formula	space group	theory	enthalpy of formation [eV per atom]	experimental value
ThOsSi3	I4mm	DFT-r2SCAN	-0.7	-
LiCaN	Pnma	DFT-r2SCAN	-0.8	formation enthalpy = -217 kJ/mol (powder, high-temperature oxide melt drop solution calorimetry)
trigonal SrBiAsO<sub>6</sub>	P312	DFT-r2SCAN	-1.7	-
rhombohedral Zr<sub>2</sub>BBr<sub>2</sub>	R-3m	rev-vdW-DF2	-1.2	-
WC-type MoP	-	DFT-PBE	-0.7	-
cubic CdZn<sub>3</sub>Se<sub>4</sub>	P-43m	DFT-r2SCAN	-0.8	-
monoclinic CsSi<sub>3</sub>P<sub>3</sub>	P2/m	r2SCAN+rVV10	-0.4	-
rhombohedral ZnBeS<sub>2</sub>	R3m	r2SCAN+rVV10	-1.1	-
Zn3Te2Br2	Cm	r2SCAN+rVV10	-0.7	-
Ta2MoSn	Fm-3m	r2SCAN+rVV10	0.2	-
L10 CuAu	P4/mmm	DFT-PBE	-0.1	formation enthalpy = -18 kJ/mol (at 320 K, by liquid tin solution calorimetry)
Zr2InN	P63/mmc	DFT-r2SCAN	-1.2	-
tetragonal Y<sub>2</sub>BiO<sub>2</sub>	I4/mmm	DFT-r2SCAN	-2.9	-
tetragonal La<sub>2</sub>Ir<sub>3</sub>Al<sub>3</sub>	P4/nmm	DFT-r2SCAN	-0.9	-
trigonal Ga<sub>2</sub>Hf<sub>5</sub>N<sub>6</sub>	P-3m1	DFT-r2SCAN	-1.5	-
rhombohedral AlSe	R3m	r2SCAN+D4	-0.8	-
trigonal InGeTaO<sub>6</sub>	P312	DFT-r2SCAN	-2.3	-
K5AlS4	I222	DFT-r2SCAN	-1.4	-
rhombohedral HfCl<sub>2</sub>	R-3m	HSE06+D3	-1.8	-
monoclinic Pb<sub>2</sub>Al<sub>2</sub>O<sub>5</sub>	C2	DFT-HSE06	-2.1	-
monoclinic Ba<sub>2</sub>Ca<sub>2</sub>Ti<sub>2</sub>O<sub>7</sub>(O<sub>2</sub>)	Pc	DFT-r2SCAN	-3.1	-
hexagonal LaRh<sub>6</sub>GaGe<sub>3</sub>	P-6m2	DFT-r2SCAN	-0.8	-
cubic HfOS	P2<sub>1</sub>3	r2SCAN+rVV10	-2.9	-
rhombohedral Pb<sub>2</sub>MgMoO<sub>6</sub>	R3	DFT-r2SCAN	-2.0	-
1T-TiSe<sub>2</sub>	P-3m1	r2SCAN+D4	-1.3	-
Tb2YNi2	C2/m	DFT-r2SCAN	-0.3	-
tetragonal Sr<sub>2</sub>CuO<sub>4</sub>	I4/mmm	DFT-r2SCAN	-2.0	-
orthorhombic LaRh	Cmcm	DFT-r2SCAN	-0.8	formation enthalpy = -113 kJ/mol (298 K, high temperature calorimetry)
KBi2CuS4	Cmc21	DFT-PBEsol	-0.6	-
Co2Ni3Ga4	P-31m	DFT-r2SCAN	-0.3	-
Ba2Cu2O3	C2/m	DFT-r2SCAN	-1.8	-
LaGaGeO5	Pbam	DFT-r2SCAN	-2.6	-